Calculated properties

GaIn2Te3 (Immm) by PW91 (remark: doubtful: it includes the strain energy of another functional's geometry) → formation energy -0.27 eV atom⁻¹
MoSeTe (P-6m2), neutral native molybdenum interstitial, 24-atom supercell, referenced to the pure elements by PBE (remark: doubtful: it includes the strain energy of another functional's geometry) → E_f 3.13 eV
ordered Zr0.75Ti0.25O2 (I-42m), neutral lithium interstitial, periodic cell with 24 atoms by HSE06 → calculated maximum bandgap in the neighbourhood of the Fermi energy 3.325 eV, calculated electronic gap between occupied and empty levels 1.025 eV, total spin magnetic moment of the cell 1 Bohr magnetons, maximum local spin moment 0.660 Bohr magnetons
CaLi2 (Fd-3m) by PBEsol → density of electronic states g(E) within roughly 0.4 eV on either side of the Fermi level 0.778 states/eV per atom
vacancy-ordered double perovskite Cs2SnCl6 (Fm-3m) by PBEsol → unit cell dimension a 10.36 angstrom, calculated density 3.568 g/cm³, avg. NN distance rNN 2.721 angstrom, avg. distance from Cs to its 12 NNs 3.665 angstrom [expt.: a = 10.372 Å (cubic vacancy-ordered perovskite, powder XRD)]
YLaCl6 (P-6) by PBEsol → average high-frequency dielectric constant 3.969, directionally averaged long-wavelength refractive index 1.992, ne − no 0.090
SnO2(0001) slab (P3_121), 10.4 Å thick layer by r2SCAN (remark: doubtful: it includes the strain energy of another functional's geometry) → surface energy 0.71 J m⁻²
2H-CoAgO2(11-20) slab, 4.3 Å thick layer by r2SCAN → electron affinity 4.74 eV
ordered Sn0.25Si0.75(11-20) slab (R3m), 4.0 Å slab, dangling bonds saturated with H by PBEsol → ionisation energy 5.03 eV
ordered Hf0.5Ti0.5S2, neutral titanium vacancy defect in a sheet, periodic cell with 36 atoms by HSE06 → total spin magnetic moment of the cell 2 Bohr magnetons, maximum local spin moment 0.328 Bohr magnetons
Mg2CdZnO4 (Pm) by PBEsol → formation energy -1.96 eV atom⁻¹
γ-GaSe (R3m) by PBE+D3 → calculated maximum bandgap in the neighbourhood of the Fermi energy 0.761 eV, calculated electronic gap between occupied and empty levels 0.761 eV [expt.: band gap 2.0 eV]